{"compound": "zinc-blende germanium carbide", "system": "under biaxial strain of +2% in the (001) plane, other dimensions fixed", "method": "GFN1-xTB (tight binding)", "energy relative to the unstrained cell [meV/atom]": 11.06, "mean in-plane stress, positive in tension [GPa]": 6.826}
{"compound": "CdMgSe2", "space_group": "P3m1, #156", "system": "-0.75% equibiaxial strain in (11-20)", "method": "PET-OMat-S (machine-learned potential)", "energy relative to the unstrained cell [meV/atom]": 0.650, "mean in-plane stress, positive in tension [GPa]": -0.487}
{"compound": "Zr2CoAg", "space_group": "Amm2", "method": "DFT-LDA", "calculated band gap [eV]": 0.00}
{"compound": "Ge3SiSn2", "space_group": "P3m1, #156", "system": "+2% equibiaxial strain in (0001)", "method": "DFT-LDA", "density of states within about 0.2 eV of the Fermi level [states/eV per atom]": 0.042, "energy relative to the unstrained cell [meV/atom]": 8.787, "mean in-plane stress, positive in tension [GPa]": 2.720}
{"compound": "ScSe2Tl", "space_group": "R-3m, #166", "method": "rev-vdW-DF2", "volume [Å³ per atom]": 26.1}
{"compound": "TiSiN2O", "space_group": "Cc", "method": "DFT (PBE)", "volume [Å³ per atom]": 14.4}
{"compound": "O6RbV2Y", "space_group": "P4/mmm, #123", "method": "PET-OMat-S (machine-learned potential)", "remark": "without LO-TO splitting", "highest zone-center phonon frequency [cm⁻¹]": 780}
{"compound": "HfZrCN", "space_group": "P2/m", "system": "-1% uniaxial strain along [001]", "method": "optB86b-vdW", "volume [Å³ per atom]": 12.2}
{"compound": "Ag2Y", "space_group": "Fd-3m, #227", "method": "DFT (PBE)", "bulk modulus [GPa]": 77}
{"compound": "NbO5Ta", "space_group": "I4mm, #107", "method": "revPBE", "calculated band gap [eV]": 1.22}
{"compound": "PtPdTe2Se2", "space_group": "Pm", "system": "+1.2% uniaxial strain along [010]", "method": "LAK", "calculated band gap [eV]": 0.00}
{"compound": "Ba2HfO9SrTi2", "space_group": "Cmmm, #65", "method": "DFT (r2SCAN)", "calculated smallest direct gap [eV]": 2.656}
{"compound": "KLaTi2O6", "space_group": "Amm2", "method": "DFT (PBEsol)", "calculated band gap [eV]": 1.89}
{"compound": "CdTe3Zn2", "space_group": "C222_1, #20", "method": "rev-vdW-DF2", "remark": "doubtful: it includes the strain energy of another functional's geometry", "formation energy [eV per atom]": -0.43}
{"compound": "C5GeSn4", "space_group": "R3m, #160", "method": "DFT-LDA", "density of states within about 0.2 eV of the Fermi level [states/eV per atom]": 0.341}
{"compound": "GaIn2P3", "space_group": "P3m1, #156", "method": "DFT (PBEsol)", "volume [Å³ per atom]": 23.6}
{"compound": "NiPt", "space_group": "Pm-3m", "system": "on the lattice of NiHg", "method": "DFT (PBE)", "density of states within about 0.2 eV of the Fermi level [states/eV per atom]": 1.579, "spin polarisation near the Fermi level [%]": -77.22, "largest spin moment on one atom [μB]": 0.936, "experimental value": "unstrained Ni0.5Pt0.5 (alloy, Fm-3m): ordered moment 0.28 μB (for Ni, magnetic diffuse neutron scattering)"}
{"compound": "Bi2CuLiS6", "space_group": "R3, #146", "method": "DFT (PBEsol)", "volume [Å³ per atom]": 21.0}
{"compound": "MoSi4TaZr2", "space_group": "Pmm2, #25", "method": "DFT (PBEsol)", "calculated band gap [eV]": 0.00}
{"compound": "NiRh2Ru", "space_group": "P3m1, #156", "method": "DFT (PBEsol)", "formation energy [eV per atom]": 0.07}
{"compound": "Al6As2PSb3", "space_group": "P3m1, #156", "system": "+1.5% equibiaxial strain in (0001)", "method": "DFT (PBEsol)", "lowest optical phonon at the zone centre (negative if imaginary) [cm⁻¹]": 35.94}
{"compound": "AlB5N6", "space_group": "P-6m2, #187", "method": "PBE+D3(BJ)", "calculated smallest direct gap [eV]": 3.665}
{"compound": "CdO4Sn3", "space_group": "P4mm, #99", "method": "rev-vdW-DF2", "formation energy [eV per atom]": -1.26}
{"compound": "WReO6", "space_group": "P4/mmm", "method": "DFT-LDA", "remark": "doubtful", "volume [Å³ per atom]": 13.4}
{"compound": "In4ScAlN6", "space_group": "P3m1", "system": "at 5 GPa", "method": "DFT (PBEsol)", "lattice constant a [Å]": 3.419, "lattice constant c [Å]": 16.54, "density [g/cm³]": 6.100, "mean distance to the nearest neighbour [Å]": 2.049, "shortest distance from In to its first shell of neighbours [Å]": 2.106, "longest distance from In to its first shell of neighbours [Å]": 2.165}
{"compound": "CGe7", "space_group": "C2/m, #12", "system": "+0.75% equibiaxial strain in (001)", "method": "GFN1-xTB (tight binding)", "volume [Å³ per atom]": 21.4}
{"compound": "Pb2SeTe", "space_group": "R-3m, #166", "method": "vdW-DF", "volume [Å³ per atom]": 35.2}
{"compound": "Cd2SSe", "space_group": "Pm, #6", "method": "DFT-LDA", "hole mass (harmonic mean over directions) [m_e]": 0.194}
{"compound": "GaInN2", "space_group": "R3m, #160", "method": "CHGNet 0.3.0 (machine-learned potential)", "remark": "without LO-TO splitting", "highest zone-center phonon frequency [cm⁻¹]": 564}
{"compound": "PbTi2SnO6", "space_group": "P4/mmm", "method": "LDA+U", "volume [Å³ per atom]": 11.9}
{"compound": "3C-SiC", "space_group": "F-43m", "method": "non-SCC DFTB (tight binding)", "volume [Å³ per atom]": 10.5, "experimental value": "volume 10.35 Å³/atom (diffraction)"}
{"compound": "lanthanum hexaboride (LaB6)", "space_group": "Pm-3m, #221", "method": "rev-vdW-DF2", "volume [Å³ per atom]": 10.2, "experimental value": "volume 10.26 Å³/atom (diffraction)"}